DFT results

Calculations on SnGeSe2 (P21/m, #11) with LDA yield a volume of 23.8 Å^3/atom.
Calculations on LiGaC (F-43m) with rev-vdW-DF2 yield a volume of 10.3 Å^3/atom.
With PBEsol, we obtain for VTaC2 (P4/mmm) a volume of 10.0 Å^3/atom.
With PBE, we obtain for alpha-CsCl (Pm-3m, #221) a volume of 37.0 Å^3/atom. In the lab, CsCl (Pm-3m) shows a volume of 34.84 Å³/atom (diffraction).
Calculations on CdAsP (I212121, #24) with LDA yield a volume of 22.6 Å^3/atom.
With Stillinger-Weber (force field), we obtain for HgCdSeTe (R3m, #160) a volume of 30.7 Å^3/atom.
With MACE-MPA-0+D3(BJ) (machine-learned potential), we obtain for SnSiO4 (P-421m) a volume of 10.0 Å^3/atom.
Calculations on lithium iodide (LiI) (Fm-3m, #225) with r2SCAN yield a volume of 26.9 Å^3/atom. When it is measured, the volume is 27.00 Å³/atom (diffraction).